First-principles data

BiIn4S4Sb3 (P1)
functional: HSE06+D3(BJ)
direction-averaged hole mass mh (harmonic mean): 0.415 mₑ
highest Γ-point phonon frequency of the simulation cell: 299.8 cm⁻¹
mixing energy relative to InSbS and InBiS in the C2/m structure: 0.147 meV per atom

bromine trifluoride (Cmc2_1)
functional: MACE-MPA-0+D3(BJ) (machine-learned potential)
remark: doubtful: it relaxed to a cell whose proportions differ from the given one's by over 8%
minimum optical phonon frequency ω_min at the Γ point (imaginary modes negative): 19.12 cm⁻¹

titanium dioxide-II (Pbcn), (001) in-plane biaxial strain of -0.5%
functional: HSE06
calculated band gap: 4.18 eV
lab value: TiO2 (Pbcn): band gap 3.18 eV (powder, nanostructure, valence-loss EELS and UV-VIS diffuse reflectance)

P4SeTa4Te3 (C2)
functional: vdW-DF-C09
remark: doubtful: it includes the strain energy of another functional's geometry
mixing energy relative to TaPSe and TaPTe in the Immm structure: 16.03 meV per atom

AuHf4N2Sn (P-6m2)
functional: PBEsol
bulk elastic modulus: 178 GPa

CaSbSn2 (P4/mmm), under biaxial strain of -4.5% in the (001) plane, other dimensions fixed
functional: r2SCAN+D3(BJ)
remark: doubtful
mean carrier speed at the Fermi energy: 8.418 10⁵ m/s
E_strain: 48.99 meV per atom

HfRuFeAl (F-43m)
functional: LDA
net magnetization: 0.17 μB per atom

SSe3Sn2 (C2)
functional: r2SCAN
remark: without LO-TO splitting
maximum zone-center phonon frequency (no LO-TO splitting): 333 cm⁻¹